Compound; Symmetry; Case; Method; Remark; Computed band gap [eV]; observed
(001) SeS surface; P4/mmm, no. 123; d_slab = 16.5 Å; WC; -; 0.00; -
(11-20) ordered Mg0.2Zn0.8S surface; R3m, no. 160; d_slab = 5.8 Å; DFT-PBE; -; 2.67; -
cubic CsPbF3; Pm-3m, no. 221; -; DFT-PBEsol; -; 2.52; -
Bi2Te3; R-3m, no. 166; -; DFT-HSE06; -; 0.56; band gap = 0.15 eV (0 K)
PbSb2Te4; R-3m; -; DFT-HSE06; -; 0.58; -
(101) Zr2Si surface; I4/mcm, no. 140; d_slab = 6.2 Å; RPBE; -; 0.00; bulk Zr2Si (tetragonal, I4/mcm): band gap = 0 eV (metallic, no gap)
MoPt; -; (100) thin film, thickness ≈ 11 Å, indexed as {0001} in the underlying hexagonal cell, Re substituted for the outermost Mo; DFT (LDA); -; 0.00; -
ordered Al0.75In1.25O3; P1, no. 1; -; HSE06@PBE; -; 3.21; -
(110) zinc-blende GaN surface; -; d_slab = 8.0 Å; HSE06@PBE; doubtful: the step to a band edge, which was taken from another method's bands, may not hold here; 2.55; bulk GaN (zincblende, F-43m): band gap = 3.3 eV (0 K)
ordered PbTe0.125S0.125Se0.75; P2/m, no. 10; -; DFT-HSE06; -; 0.76; -
ordered In0.4Al0.2Ga0.4As; P1, no. 1; -; TPSS; -; 0.59; -
1T-TiSSe; P3m1, no. 156; two-dimensional (2D) nanosheet, N = 4 layers; rev-vdW-DF2; -; 0.00; -
(110) chalcopyrite CuGaSe2 surface; I-42d, no. 122; d_slab = 4.0 Å; HSE06+D3(BJ); -; 2.78; bulk CuGaSe2 (I-42d): band gap = 1.68 eV (bulk)
MgO; Fm-3m; (110) surface, 10.4 Å film; DFT-PBEsol; -; 2.09; bulk MgO (magnesia, Fm-3m): band gap = 7.8 eV
AlPO4; P21, no. 4; -; DFT-r2SCAN; -; 6.13; AlPO4 (phase not stated): optical gap = 8.1 eV
(010) monoclinic ZrO2 surface; -; d_slab = 5.2 Å; DFT (LDA); -; 2.30; bulk ZrO2 (P21/c): band gap = 5.5 eV
LiP5; Pna21, no. 33; -; HSE06@PBE; -; 2.04; -
Ga2CS; R3m; -; PBE+D3(BJ); -; 0.92; -
(010) ordered GeSe0.5Te0.5 surface; Cm, no. 8; d_slab = 8.1 Å; HSE06@PBE; -; 1.22; -
PbBr2; R-3m, no. 166; -; HSE06@PBE; -; 3.35; PbBr2 (Pnma): optical gap = 3.93 eV (8 K, two-photon excitation spectroscopy)
BiSbSeTe2; Pm, no. 6; two-dimensional (2D) nanosheet, 1 ML; DFT-HSE06; -; 1.21; -
Hf2ZrSe6; P-31m; -; PBE0@PBE; -; 1.65; -
(11-20) CoNiGe2Si2 surface; R3m, no. 160; d_slab = 3.9 Å; DFT-PBEsol; -; 0.00; -
SrSnS3; Pnma; -; HSE06@PBE; -; 1.46; -